Computed values

formula, symmetry, system, method, remark, result, measured
Mg4VO5, "R-3m, #166", temperature: 300, r2SCAN+U, -, "4-phonon to total scattering rate ratio τ_4ph⁻¹/τ_tot⁻¹ for heat-carrying modes (phonon BTE, r2SCAN+U, 300 K) 10.2 %; MFP above which phonons contribute half of κL at 300 K from the Boltzmann transport equation with r²SCAN+U 26.4 nm; enhancement of lattice thermal conductivity by isotopic purification at 300 K (r2SCAN+U) 9.4 %", -
half-Heusler HfCoSb, "F-43m, #216", -, r2SCAN, -, mean atomic volume 18.3 Å^3/atom, -
GeS, "P2_1/m, #11", carriers: electrons, HSE06, -, "min[E_CB2(k) − E_CB1(k)] for k near the CBM (HSE06, up to 5 eV) 1.21 eV; HSE06 ratio of the largest to the smallest in-plane electron effective mass 12.2; lightest in-plane electron effective mass (HSE06) 0.14 m₀", -
Mg2MnCu3Bi3, "Imm2, #44", -, r2SCAN, -, site magnetic moment (max.) 4.31 Bohr magnetons; volume magnetization μ0M 0.00 T; unsigned degree of spin polarisation at EF 0.00 %; E(lowest non-FM order) − E(FM) -12 meV per magnetic atom, -
Cs2SrSnO3, "P2_1/m, #11", -, DD-r2SCANH with spin-orbit coupling, -, "bandgap difference (lowest direct − fundamental, DD-r2SCANH) 0.03 eV", -
NdZrCrB6, "Pbam, #55", (0 4 1)-oriented surface, r2SCAN, -, surface energy γ 2.51 J/m², -
TiFeRuSi, F-43m, "(111) surface, no spin", r2SCAN, may be polar, surface energy γ 3.29 J/m², -
Cs2SnGeTe4, "P2_1/c, #14", -, Boltzmann equation in r2SCAN+rVV10, -, "proportion of κ_lat due to interband phonon tunnelling at 300 K (r2SCAN with vdW interactions) 51 %; anisotropy factor κ_lat(max)/κ_lat(min) at T = 300 K from the BTE with the r2SCAN meta-GGA 1.19; lowest directional κL at 300 K (r2SCAN, phonon BTE) 0.20 W/(m K); mean phonon Γ/ω (r2SCAN+vdW, 300 K) 5.4 %; κl,avg (300 K, phonon BTE, r2SCAN) 0.22 W/(m K)", -
Ge3SiO8, "P-4, #81", (1 0 1)-oriented surface, r2SCAN, may be polar, surface energy γ 1.18 J/m², -
Mn3FeO4, "C2/m, #12", -, r2SCAN+U, -, magnetization M 0.12 Bohr magnetons per atom, -
RbIr2B2, "I4/mmm, #139", -, "r2SCAN, from the optical spectrum", -, plasma frequency ωp of the free electrons 3.47 eV, -
NbWSi4N8, "Pmma, #51", -, r2SCAN, -, formation energy from the elements -1.12 eV atom⁻¹, -
CaTa2O6, "Pnma, #62", -, r2SCAN, -, mean atomic volume 12.4 Å^3/atom, volume 12.41 Å³/atom (diffraction)
chalcopyrite CdSiAs2, "I-42d, #122", -, "r2SCAN+rVV10, without spin-orbit coupling, averaged at 300 K, over all directions", -, average hole effective mass 0.29 m₀, -
Ac2CuSbTe5, "Pnma, #62", -, r2SCAN, -, D_calc 7.21 g/cc; energy relative to the most stable decomposition products 41 meV/atom; crystal binding energy relative to isolated atoms 3.86 eV atom⁻¹, -
InSb3O6, "P2_1/c, #14", "gap: own, wavelength: 193, period: 100, width: 30, height: 150", "r2SCAN+rVV10, with independent particles", -, refractive index n of the film at 193 nm 2.21; imaginary refractive index k of the film at 193 nm 1.17, -
CaGa2O4, "Pnma, #62", (1 3 0)-oriented surface, r2SCAN, -, surface energy γ 1.02 J/m², -
Ca2AlSbO6, "P2_1/c, #14", (1 0 -1)-oriented surface, r2SCAN, -, surface energy γ 1.62 J/m², -
Sb3AsO6, "R-3m, #166", (12-32)-oriented surface, r2SCAN+rVV10, -, surface energy γ 0.26 J/m², -
Nb2CoB2, "P4/mbm, #127", -, r2SCAN, -, magnetization M 0.41 Bohr magnetons per atom, -
Nd2Cd6S9, "P-31m, #162", -, "Meep, on r2SCAN with the gap of HSE06", -, WGP extinction ratio at 193 nm 39.1 dB; transmittance of the wire-grid polariser at a wavelength of 193 nm 26 %, -
Ba4InSnSb2O12, "R-3m, #166", -, PBEsol, -, incompressibility 142 GPa, -
YBiCl6, R3, -, PBEsol, -, D_calc 3.17 g/cc; energy relative to the most stable decomposition products 6 meV/atom, -
Ga8Sn3Te17, "P4, #75", -, r2SCAN+rVV10, -, formation energy from the elements -0.31 eV atom⁻¹, -